We ran PET-MAD (a learned potential that was trained on r2SCAN), at its own relaxed structure and not DFT's on BeSO4 (I-4) and found that its volume is 11.6 Å3/atom. In experiments on it, the volume is 11.59 Å³/atom (diffraction).
When zinc-blende ZnSe (F-43m) is calculated with r2SCAN+D3, the highest zone-center phonon frequency with LO-TO splitting is 253 cm^-1 and the longitudinal-optical (LO) phonon frequency at the Brillouin zone center is 253 cm^-1. Experimentally, ZnSe (F-43m) has a zone-centre LO phonon of 250 cm⁻¹ (zincblende, 298 K).
When Nb5Si3 (niobium silicide) (I4/mcm) is calculated with BEEF-vdW, the heat of formation is -0.69 eV atom⁻¹. As measured, it has a formation enthalpy of -516 kJ/mol (give or take 0.025, at 298 K).
We ran vdW-DF2 on L21 Pd2ZrSn and found that its heat of formation is -0.57 eV atom⁻¹.
We ran r2SCAN0 on RbCuZrSe3 (Cmcm) (on the r2SCAN+rVV10 structure) and found that its theoretical minimum direct band gap is 1.85 eV. Measurements on it find a band gap of 0.95 eV (diffuse reflectance).
We ran rev-vdW-DF2 on huntite-type GdFe3(BO3)4 and found that its heat of formation is -2.22 eV atom⁻¹.
When TaCl3 (tantalum chloride) (C2/m) is calculated with HSE06, corrected for spin-orbit coupling, the heat of formation is -1.32 eV atom⁻¹. In experiments on TaCl3 (cubic), the formation enthalpy is -552.3 kJ/mol (298 K).
We ran BLYP on beta-FeB (Pnma) and found that its elastic modulus C33 is 432 GPa, its elastic modulus C44 is 178 GPa and its elastic modulus C66 is 145 GPa.
When Na2In2GeS6 (Cc) is calculated with AM05, the volume is 26.2 Å3/atom. Measurements on it find a volume of 25.07 Å³/atom (293 K, diffraction).
We ran RPBE on argutite (GeO2) and found that its theoretical band-gap energy is 1.05 eV. In experiments on it, the band gap is 4.68 eV (rutile).
When carlinite (Tl2S) is calculated with HSE06 (remark: it relaxed far from the starting structure), the volume is 34.2 Å3/atom. Measurements on it find a volume of 28.91 Å³/atom (diffraction).
When L12-ordered Mn3Ir is calculated with PBE, the volume is 12.5 Å3/atom.
We ran r2SCAN+D4 on EuBiW2O9 (europium bismuth tungsten oxide) (Pnma) and found that its heat of formation is -2.41 eV atom⁻¹.
When UAs2 (uranium arsenide) (P4/nmm) is calculated with HSE06+D3, the heat of formation is -0.99 eV atom⁻¹. In the lab, it shows a formation enthalpy of -252 kJ/mol, or -0.8706 eV/atom (298 K).
We ran vdW-DF2 on thio-LISICON Li4GeS4 and found that its volume is 19.7 Å3/atom. As measured, Li4GeS4 (Pnma) has a volume of 18.59 Å³/atom (diffraction).
We ran r²SCAN on Tl2TeBr6 (P4/mnc) and found that its cohesive energy (Ec) is 2.30 eV atom⁻¹.
We ran r²SCAN on bixbyite In2O3 (Ia-3) and found that its elastic modulus C44 is 65.1 GPa and its elastic modulus C66 is 65.1 GPa.
When CeRh3 intermetallic (Pm-3m) is calculated with r2SCAN+D4, the heat of formation is -0.65 eV atom⁻¹.
When KNb3O8 (potassium niobium oxide) (Cmcm) (structure from r2SCAN relaxation) is calculated with r2SCANh, the theoretical band-gap energy is 3.93 eV. Experiment gives it an optical gap of 3.06 eV (solid-state synthesis, photocatalyst powder).
When TiCl4 (P21/c) is calculated with PBE, the heat of formation is -1.65 eV atom⁻¹.
When Nb2SnC MAX phase (P6_3/mmc) is calculated with r2SCAN0, the volume is 15.6 Å3/atom.
When chalcopyrite CuAlS2 is calculated with r²SCAN, the unit-cell edge length a is 5.291 angstrom and the unit cell dimension c is 10.473 angstrom. Experimentally, it has a = 5.323, c = 10.44 Å (chalcopyrite, 298 K).
When Pb (Fm-3m) is calculated with PBEsol, the unit-cell edge length a is 4.936 angstrom. Measurements on Pb (Fm-3m) find a = 4.95 Å (fcc (A1), 293 K, 99.99% purity, X-ray diffraction).
When NaCeP2Se6 (P21/c) (on the r2SCAN+rVV10 structure) is calculated with LC-ωPBE, the theoretical band-gap energy is 7.77 eV.
We ran r²SCAN on tetragonal ZrO2 and found that its heat of formation is -3.71 eV atom⁻¹. In experiments on ZrO2 (monoclinic, P21/c), the formation enthalpy is -263.1 kcal/mol, or -3.803 eV/atom (298 K).
When BeTe (F-43m) is calculated with r2SCAN+rVV10, the volume is 22.4 Å3/atom.
We ran rev-vdW-DF2 on inverse spinel Fe2TiO4 (Imma) and found that its unit-cell edge length a is 5.821 angstrom, its unit cell dimension b is 5.994 angstrom and its unit cell dimension c is 8.501 angstrom.
We ran PET-OMATPES (a learned potential that was trained on r2SCAN), at its own relaxed structure and not DFT's on fluorite CdF2 (Fm-3m) and found that its heat of formation is -2.48 eV atom⁻¹. As measured, it has a formation enthalpy of -2.42 eV/atom (298 K, fluorine bomb calorimetry).
We ran revPBE on CsLaP4O12 (P21) and found that its heat of formation is -2.33 eV atom⁻¹.
When Mn3Sn intermetallic (P6_3/mmc) is calculated with r2SCAN0 (remark: in its own antiferromagnetic order), the magnetization M is 0.00 μ_B/atom.
When η′-Cu6Sn5 is calculated with r2SCAN+rVV10, the heat of formation is -0.01 eV atom⁻¹. Measurements on it find a formation enthalpy of -77.4 kJ/mol (η', 298 K).
We ran revPBE+D3 on alpha-Na2B4O7 (P-1) and found that its volume is 11.4 Å3/atom. In experiments on Na2B4O7 (P-1), the volume is 11.34 Å³/atom (298 K, diffraction).